Calculated properties

When PtCu3 (Pm-3m) is calculated with GGA-PBEsol, the lattice parameter along the a axis is 3.667 Å, the ρ_calc is 12.99 g cm⁻³, the mean nearest-neighbor separation is 2.593 Å, the shortest center-to-vertex distance in the Cu coordination polyhedron is 2.593 Å and the d_max from Cu to its first coordination shell is 2.593 Å. Measurements on PtCu3 (Pm-3m) find a = 3.68 Å (cP4).
We ran r²SCAN on antifluorite Rb2Te (Fm-3m) and found that its lattice parameter along the a axis is 8.558 Å, its ρ_calc is 3.164 g cm⁻³, its mean nearest-neighbor separation is 3.706 Å, its shortest center-to-vertex distance in the Rb coordination polyhedron is 3.706 Å and its d_max from Rb to its first coordination shell is 3.706 Å. Measurements on it find a = 8.49 Å (powder). Measurements on Rb2Te (phase not stated) find a density of 3.62 g/cm³ (pycnometric).
When wurtzite boron phosphide (P63mc) is calculated with GGA-PBEsol, the lattice parameter along the a axis is 3.180 Å, the c-axis lattice parameter is 5.275 Å, the ρ_calc is 3.004 g cm⁻³, the mean nearest-neighbor separation is 1.952 Å and the average distance d_avg from P to the 4 nearest atoms is 1.958 Å. When BP (sphalerite, F-43m) is measured, the density is 2.97 g/cm³ (theoretical (X-ray) density).
We ran r²SCAN on cubic potassium sulfide (K2S) (Fm-3m) and found that its lattice parameter along the a axis is 7.409 Å, its ρ_calc is 1.801 g cm⁻³ and its mean nearest-neighbor separation is 3.208 Å. Measurements on K2S (Fm-3m) find a = 7.406 Å (cubic) and a density of 1805 kg/m³ (287 K).